Simulation summary

YInTe<sub>2</sub> (R-3m) was studied in HSE06, where its high-frequency relative permittivity equals 9.48, its lowest optical phonon frequency ω<sub>opt</sub>(Γ) equals 49 1/cm and its highest zone-centre phonon wavenumber with the longitudinal-optical (LO) correction equals 194 1/cm.
Within r2SCANh, Rb2Ti4O9 (C2/m) is found to have a high-frequency relative permittivity of 3.89, a lowest optical phonon frequency ω<sub>opt</sub>(Γ) of 59 1/cm and a highest zone-centre phonon wavenumber with the longitudinal-optical (LO) correction of 964 1/cm.
3R-GaSe was studied in HSE06+D3, where its high-frequency relative permittivity equals 6.93, its lowest optical phonon frequency ω<sub>opt</sub>(Γ) equals 59 1/cm and its highest zone-centre phonon wavenumber with the longitudinal-optical (LO) correction equals 318 1/cm. In the lab, GaSe (phase not stated) shows an electronic permittivity of 7 (single crystal, optical dielectric constant).
Sr<sub>3</sub>CaN<sub>2</sub>Cl<sub>2</sub> (Cm) was studied in r2SCAN, where its high-frequency relative permittivity equals 4.29, its lowest optical phonon frequency ω<sub>opt</sub>(Γ) equals 97 1/cm, its highest zone-centre phonon wavenumber with the longitudinal-optical (LO) correction equals 470 1/cm and its mean wavenumber of the polar vibrational modes equals 164 1/cm.
Within r2SCANh, Sr<sub>2</sub>Ge<sub>3</sub>O<sub>8</sub> (C2/m) is found to have a high-frequency relative permittivity of 3.29, a lowest optical phonon frequency ω<sub>opt</sub>(Γ) of 67 1/cm and a highest zone-centre phonon wavenumber with the longitudinal-optical (LO) correction of 753 1/cm.
brownmillerite Sr<sub>2</sub>ScGaO<sub>5</sub> was studied in r2SCAN, where its high-frequency relative permittivity equals 3.65, its lowest optical phonon frequency ω<sub>opt</sub>(Γ) equals 89 1/cm and its highest zone-centre phonon wavenumber with the longitudinal-optical (LO) correction equals 738 1/cm.
Within HSE06, on the structure from r2SCAN+U, CrTiSbO<sub>6</sub> (P4<sub>2</sub>nm) is found to have a high-frequency relative permittivity of 4.89.
huebnerite MnWO4 was studied in HSE06, on the structure from r2SCAN+U+rVV10, where its high-frequency relative permittivity equals 4.81. Experimentally, it has an electronic permittivity of 5.59 (monoclinic wolframite-type, single crystal, along a, 10 K, polarized infrared reflectivity).
Within r2SCAN, AgAl<sub>3</sub>As<sub>2</sub>Te<sub>2</sub> (P-4m2) is found to have a high-frequency relative permittivity of 8.00, a lowest optical phonon frequency ω<sub>opt</sub>(Γ) of 33 1/cm and a highest zone-centre phonon wavenumber with the longitudinal-optical (LO) correction of 379 1/cm.
Within r2SCANh, AcSiS<sub>3</sub> (P2<sub>1</sub>/c) is found to have a high-frequency relative permittivity of 5.13, a lowest optical phonon frequency ω<sub>opt</sub>(Γ) of 57 1/cm and a highest zone-centre phonon wavenumber with the longitudinal-optical (LO) correction of 601 1/cm.
Within r2SCAN, calcium ferrite-type SrIn<sub>2</sub>O<sub>4</sub> is found to have a high-frequency relative permittivity of 4.18, a lowest optical phonon frequency ω<sub>opt</sub>(Γ) of 71 1/cm and a highest zone-centre phonon wavenumber with the longitudinal-optical (LO) correction of 607 1/cm.
Cu<sub>3</sub>PSe<sub>2</sub>S<sub>2</sub> (Pmn2<sub>1</sub>) was studied in r2SCAN, where its high-frequency relative permittivity equals 10.15, its lowest optical phonon frequency ω<sub>opt</sub>(Γ) equals 51 1/cm, its highest zone-centre phonon wavenumber with the longitudinal-optical (LO) correction equals 436 1/cm and its mean wavenumber of the polar vibrational modes equals 163 1/cm.
BiSbTe3 (R3m) was studied in r2SCAN, where its high-frequency relative permittivity equals 29.45.
Sc2MoO6 (P321) was studied in r2SCANh, where its high-frequency relative permittivity equals 5.02, its lowest optical phonon frequency ω<sub>opt</sub>(Γ) equals 34 1/cm and its highest zone-centre phonon wavenumber with the longitudinal-optical (LO) correction equals 836 1/cm.
Within r2SCAN, Na2H4TeO6 (C2/c) is found to have a high-frequency relative permittivity of 2.60.
GeSiSe<sub>3</sub> (P2<sub>1</sub>/c) was studied in r2SCAN, where its high-frequency relative permittivity equals 8.03.
ν-DyBO<sub>3</sub> (P-1) was studied in r2SCAN, where its high-frequency relative permittivity equals 3.39, its lowest optical phonon frequency ω<sub>opt</sub>(Γ) equals 80 1/cm and its highest zone-centre phonon wavenumber with the longitudinal-optical (LO) correction equals 1486 1/cm.
Within r2SCAN, MgZnS<sub>2</sub> (Pna2<sub>1</sub>) is found to have a high-frequency relative permittivity of 4.49.
Within r2SCAN, BaMg2Se3 (Cmcm) is found to have a high-frequency relative permittivity of 5.34.
Within r2SCANh, Be<sub>2</sub>Ge<sub>2</sub>AsP<sub>3</sub> (C2) is found to have a high-frequency relative permittivity of 9.43, a lowest optical phonon frequency ω<sub>opt</sub>(Γ) of 134 1/cm and a highest zone-centre phonon wavenumber with the longitudinal-optical (LO) correction of 612 1/cm.
Within HSE06, on the structure from r2SCAN+U, magnesiochromite (MgCr<sub>2</sub>O<sub>4</sub>) is found to have a high-frequency relative permittivity of 3.98.
Within r2SCANh, AgAlTeS (Cc) is found to have a high-frequency relative permittivity of 6.14, a lowest optical phonon frequency ω<sub>opt</sub>(Γ) of 37 1/cm and a highest zone-centre phonon wavenumber with the longitudinal-optical (LO) correction of 467 1/cm.
Within HSE06, BaSnO<sub>2</sub> (P2<sub>1</sub>/c) is found to have a high-frequency relative permittivity of 4.81, a lowest optical phonon frequency ω<sub>opt</sub>(Γ) of 46 1/cm and a highest zone-centre phonon wavenumber with the longitudinal-optical (LO) correction of 631 1/cm.
mullite-type Bi<sub>2</sub>Ga<sub>4</sub>O<sub>9</sub> was studied in r2SCANh, where its high-frequency relative permittivity equals 4.09, its lowest optical phonon frequency ω<sub>opt</sub>(Γ) equals -20 1/cm and its highest zone-centre phonon wavenumber with the longitudinal-optical (LO) correction equals 891 1/cm.
Ag2Ga2Se3S (C2) was studied in r2SCANh, where its high-frequency relative permittivity equals 6.67, its lowest optical phonon frequency ω<sub>opt</sub>(Γ) equals 26 1/cm and its highest zone-centre phonon wavenumber with the longitudinal-optical (LO) correction equals 372 1/cm.
Within HSE06, Ba<sub>4</sub>Zr<sub>3</sub>TiO<sub>12</sub> (P4/mmm) is found to have a high-frequency relative permittivity of 4.49, a lowest optical phonon frequency ω<sub>opt</sub>(Γ) of -335 1/cm and a highest zone-centre phonon wavenumber with the longitudinal-optical (LO) correction of 741 1/cm.
Na<sub>2</sub>O<sub>2</sub> (P-62m) was studied in r2SCAN0, where its high-frequency relative permittivity equals 2.23, its lowest optical phonon frequency ω<sub>opt</sub>(Γ) equals 166 1/cm and its highest zone-centre phonon wavenumber with the longitudinal-optical (LO) correction equals 944 1/cm.
Within HSEsol, Ga<sub>2</sub>GeSe (I-42d) is found to have a high-frequency relative permittivity of 11.44, a lowest optical phonon frequency ω<sub>opt</sub>(Γ) of 69 1/cm and a highest zone-centre phonon wavenumber with the longitudinal-optical (LO) correction of 310 1/cm.
YInO<sub>3</sub> (P6<sub>3</sub>cm) was studied in r2SCAN, where its high-frequency relative permittivity equals 4.05, its lowest optical phonon frequency ω<sub>opt</sub>(Γ) equals 76 1/cm and its highest zone-centre phonon wavenumber with the longitudinal-optical (LO) correction equals 650 1/cm.
HgZn<sub>3</sub>Se<sub>4</sub> (Pmn2<sub>1</sub>) was studied in HSEsol, where its high-frequency relative permittivity equals 6.73, its lowest optical phonon frequency ω<sub>opt</sub>(Γ) equals 34 1/cm and its highest zone-centre phonon wavenumber with the longitudinal-optical (LO) correction equals 248 1/cm.
Within r2SCAN, scheelite-type CaMoO4 (I41/a) is found to have a high-frequency relative permittivity of 3.75, a lowest optical phonon frequency ω<sub>opt</sub>(Γ) of 113 1/cm and a highest zone-centre phonon wavenumber with the longitudinal-optical (LO) correction of 916 1/cm.
SrCa<sub>4</sub>O<sub>5</sub> (C2/m) was studied in r2SCANh, where its high-frequency relative permittivity equals 3.39, its lowest optical phonon frequency ω<sub>opt</sub>(Γ) equals 133 1/cm and its highest zone-centre phonon wavenumber with the longitudinal-optical (LO) correction equals 562 1/cm.